DFT results

BiFeO3 (bismuth ferrite) in #160 by LDA => calculated band gap 0.0 eV
La2YScO6 in #14, +0.8% biaxial strain in the (001) plane by HSE06 => calculated smallest direct gap 6.109 eV, energy relative to the unstrained cell 1.449 meV/atom, mean in-plane stress, positive in tension 2.202 GPa
V4N in #221, -1% biaxial strain in the (110) plane by LDA => volume 11 Å³ per atom
β-magnesium molybdate in #12, -1.5% biaxial strain in the (001) plane by PBEsol => volume 13 Å³ per atom; vs expt.: unstrained MgMoO4 (C2/m): volume = 13.23 Å³/atom (293 K, diffraction)
Cs2AlGaC4O12 in #2, -2% uniaxial strain along [100] by mBJ => onset of strong absorption (10 per μm) 7.382 eV, reflectance at 589 nm 4.756 %, refractive index at 589 nm 1.558, extinction coefficient at 589 nm 0.000, refractive index at 193 nm 1.743, extinction coefficient at 193 nm 0.000
Ru2Ni3Ag3 in #25 by PBEsol => density 10.62 g/cm³, mean distance to the nearest neighbour 2.563 Å, lattice constant a 4.359 Å, lattice constant b 5.386 Å, lattice constant c 4.676 Å, mean distance from the Ni site to its 12 nearest neighbours 2.674 Å
Sc2PSe in #59, +1.5% biaxial strain in the (001) plane by optPBE-vdW => volume 20 Å³ per atom
RbAu2PSe4 in I222, +2.25% biaxial strain in the (001) plane by rev-vdW-DF2 => electron effective mass 0.35 electron masses
Ca6SnSiO2 in #123, -1.2% biaxial strain in the (110) plane by PBEsol => energy relative to the unstrained cell 2.938 meV/atom, mean in-plane stress, positive in tension -1.810 GPa
Sc2Bi2TeSe in P4mm, +2% biaxial strain in the (100) plane, other dimensions held by LDA => density of states within about 0.2 eV of the Fermi level 0.179 states/eV per atom
CrNi5Cu2 in #139 by PBEsol => elastic constant C13 182.3 GPa, elastic constant C33 276.8 GPa, elastic constant C44 135.9 GPa, largest spin moment on one atom 1.068 μB, Poisson's ratio (Hill average) 0.306, longitudinal speed of sound in a polycrystal 6.125 km/s
Mg2GeO4 (magnesium orthogermanate) in #122 by r²SCAN => elastic constant C33 147.3 GPa, elastic constant C44 67.18 GPa, Poisson's ratio (Hill average) 0.319